rev-vdW-DF2 run on ruthenium(IV) oxide (RuO2) [Pa-3] finished: volume = 9.5 A^3/atom [experiment: RuO2 (P42/mnm): volume 10.46 Å³/atom (diffraction)]
r2SCAN+D3 run on α-ZrCr2 finished: volume = 16.1 A^3/atom [experiment: volume 15.65 Å³/atom (diffraction)]
PBE0 run on fayalite (ferrous orthosilicate) finished: volume = 11.0 A^3/atom [experiment: volume 10.98 Å³/atom (diffraction)]
PBE0 run on tetragonal TiRh finished: volume = 14.6 A^3/atom [experiment: volume 14.95 Å³/atom (diffraction)]
r2SCAN+D4 run on ilmenite nickel(II) titanate [R-3] finished: volume = 9.9 A^3/atom [experiment: volume 10.11 Å³/atom (diffraction)]
LAK run on corundum-type titanium sesquioxide finished: volume = 10.6 A^3/atom [experiment: volume 10.44 Å³/atom (diffraction)]
r2SCAN0 run on delafossite silver indium oxide [R-3m] finished: volume = 14.5 A^3/atom [experiment: volume 14.63 Å³/atom (diffraction)]
LDA run on thorium oxytelluride (ThOTe) [P4/nmm] finished: volume = 20.6 A^3/atom [experiment: volume 21.47 Å³/atom (diffraction)]
revPBE+D3 run on trigonal strontium digermanide finished: volume = 24.7 A^3/atom [experiment: volume 25.11 Å³/atom (diffraction)]
PET-OMat (a learned potential that was trained on PBE), at its own relaxed structure and not DFT's run on cotunnite-type calcium hydride finished: volume = 11.9 A^3/atom [experiment: volume 12.25 Å³/atom (150 K, diffraction)]
HSE06+D3 run on hcp Zn [P63/mmc] finished: volume = 14.2 A^3/atom [experiment: volume 15.21 Å³/atom (diffraction)]
rVV10 run on pyrite-type SiP2 [Pa-3] finished: volume = 16.3 A^3/atom [experiment: volume 15.36 Å³/atom (diffraction)]
BEEF-vdW run on RbAg2SbS4 [P3_221] (remark: it relaxed far from the starting structure) finished: volume = 29.3 A^3/atom [experiment: volume 26.49 Å³/atom (diffraction)]
PET-MAD (a learned potential that was trained on r2SCAN), at its own relaxed structure and not DFT's run on orthorhombic BaI2 [Pnma] finished: volume = 42.8 A^3/atom [experiment: volume 42.18 Å³/atom (diffraction)]
B3LYP run on CsYTe3O8 [R-3] finished: volume = 18.4 A^3/atom [experiment: volume 17.48 Å³/atom (298 K, diffraction)]
optB88-vdW run on NaYbP2S6 [P-1] finished: volume = 22.3 A^3/atom
BEEF-vdW run on ferruccite (sodium fluoroborate) finished: volume = 12.7 A^3/atom [experiment: volume 12.11 Å³/atom (diffraction)]
B3LYP run on chalcopyrite CdSnP2 [I-42d] finished: volume = 26.7 A^3/atom
r2SCAN0 run on rock-salt titanium monocarbide [Fm-3m] finished: volume = 10.0 A^3/atom [experiment: volume 10.13 Å³/atom (diffraction)]
PBE0 run on monoclinic CuMnO2 finished: volume = 11.6 A^3/atom [experiment: volume 11.38 Å³/atom (diffraction)]
PET-OMat (a learned potential that was trained on PBE), at its own relaxed structure and not DFT's run on PrPt2 [Fd-3m] finished: volume = 20.0 A^3/atom [experiment: volume 19.09 Å³/atom (diffraction)]
BLYP run on delafossite LaCuO2 finished: volume = 19.0 A^3/atom [experiment: volume 18.10 Å³/atom (diffraction)]
PBE+D3 run on NaIn(TeO3)2 [Pbca] finished: volume = 15.1 A^3/atom [experiment: volume 14.96 Å³/atom (298 K, diffraction)]
PBE+D3 run on K3Cr2P3S12 [P2_1/c] (remark: it relaxed far from the starting structure) finished: volume = 25.0 A^3/atom [experiment: volume 26.15 Å³/atom (diffraction)]
LDA run on NaCl-type samarium monosulphide, 4f states included as valence states finished: volume = 22.3 A^3/atom [experiment: volume 23.15 Å³/atom (diffraction)]
rVV10 run on YNiAl2 [Cmcm] finished: volume = 18.0 A^3/atom
revPBE+D3 run on tungsten(VI) oxytetrachloride (WOCl4) [I4] (remark: D3 may have made this false) finished: volume = 23.2 A^3/atom [experiment: volume 23.94 Å³/atom (diffraction)]
RPBE run on chromium(III) oxychloride (CrOCl) [Pmmn] (remark: it relaxed far from the starting structure) finished: volume = 19.9 A^3/atom
r2SCAN+D3 run on h-holmium manganite finished: volume = 12.1 A^3/atom [experiment: volume 12.43 Å³/atom (diffraction)]
r2SCAN-L run on Na3As-type sodium antimonide finished: volume = 28.6 A^3/atom [experiment: volume 29.48 Å³/atom (diffraction)]
BEEF-vdW run on spinel CuRh2S4 [Fd-3m] finished: volume = 17.5 A^3/atom [experiment: volume 16.76 Å³/atom (diffraction)]
r2SCAN+D3 run on lanthanum nickel carbide (LaNiC2) [Amm2] finished: volume = 13.7 A^3/atom